Computed values

Sn3(PO4)F3 (space group R3) by r2SCAN shifted to the HSE06 gap → static index of refraction (electronic only) 1.84, clamped-ion dielectric permittivity ε(∞) 3.38, index of refraction at 589 nm 1.89, birefringence in the long-wavelength limit 0.006, Δn at 589 nm 0.012, Abbe no. 23 [measured: size of the birefringence 0.027 (at 546 nm, polarizing microscope with Berek compensator)]
CaGeO4H2 (space group Cc) by r2SCAN shifted to the HSE06 gap → static index of refraction (electronic only) 1.69, clamped-ion dielectric permittivity ε(∞) 2.86, index of refraction at 589 nm 1.71, birefringence in the long-wavelength limit 0.024, Δn at 589 nm 0.025, Abbe no. 58